{"formula": "magnesiochromite (Cr₂MgO₄)", "case": "neutral Mg-on-Cr antisite defect (MgCr), 28-atom cell, from the pure elements", "xc": "r2SCAN", "remark": "not the ground state", "formation enthalpy [eV]": -0.3}
{"formula": "cubic AgCdSb", "sg": "F4̄3m, #216", "case": "(110) facet, 6.9 Å film", "xc": "MACE-MPA-0 (machine-learned potential)", "surface energy per unit area [J/m²]": 0.5}
{"formula": "shandite-type Ni₃Pb₂Se₂", "sg": "R3̄m, #166", "case": "Ga-on-Pb substitution (GaPb) (8-fold site), 12.5% Ga", "xc": "PBEsol", "a [angstrom]": 5.488, "c [angstrom]": 14.38, "average bond length at the dopant site (8 nearest neighbors) [angstrom]": 2.721, "volume change per atom [%]": -1.969}
{"formula": "monoclinic CoNa₂O₄Ru", "sg": "C2/m, #12", "case": "(010) facet, 6.1 Å film", "xc": "PBE", "electron affinity χ [eV]": 3.4}
{"formula": "monoclinic C₂I₂LaY", "sg": "Cm, #8", "case": "sheet, 1 layer", "xc": "PBE+D3(BJ)", "density of states within about 0.2 eV of the Fermi energy [states/eV per atom]": 0.295}
{"formula": "monoclinic AlAsGaSb", "sg": "Cm, #8", "xc": "PW91", "remark": "doubtful: it includes the strain energy of another functional's geometry", "mixing energy relative to GaAlSb₂ and GaAlAs₂ in the Cm structure [meV atom⁻¹]": 13.84}
{"formula": "monoclinic Ge₃Si₇", "sg": "C2, #5", "case": "neutral Ge-on-Si antisite defect (GeSi) (site 3 of 4), 30-atom cell, Ge-rich", "xc": "PBE", "formation enthalpy [eV]": 0.0}
{"formula": "CuPt-ordered AlAs₂Ga", "case": "(112̄0) facet, 12.1 Å film", "xc": "HSE06@PBE", "calculated energy gap [eV]": 1.5}
{"formula": "hexagonal As₃NSi₃", "sg": "P6₃/m, #176", "case": "(0001) facet, 9.6 Å film", "xc": "revTPSS", "electron affinity χ [eV]": 4.0}
{"formula": "cubic MgO₄Zn₃", "sg": "Pm3̄m, #221", "xc": "HSE06", "calculated energy gap [eV]": 3.0, "measured": "MgO4Zn3 (alloy, P63mc): band gap = 3.83 eV (film, optical absorption)"}
{"formula": "Bi2Sb2SeSTe4", "sg": "Cm", "case": "sheet, 1 layer", "xc": "PBE+D3(BJ)", "formation energy per atom [eV/atom]": -0.1}
{"formula": "orthorhombic Mo₂NbS₈W", "sg": "Pmm2, #25", "case": "Br-on-S substitution (BrS) (next to 1 Mo and 2 Nb), 1 in 16", "xc": "vdW-DF-C09", "remark": "doubtful: it includes the strain energy of another functional's geometry", "energy of substitution [eV]": -0.2}